{"formula": "MnSeO3", "sg": "Pnma", "xc": "r2SCAN+U", "largest local moment [μB]": 4.27, "magnetization [T]": 0.00, "energy of the lowest non-ferromagnetic order relative to the ferromagnetic state [meV per magnetic atom]": -14, "experiment": "ordered moment 4.64 μB (for Mn, 2.6 K, neutron powder diffraction)"}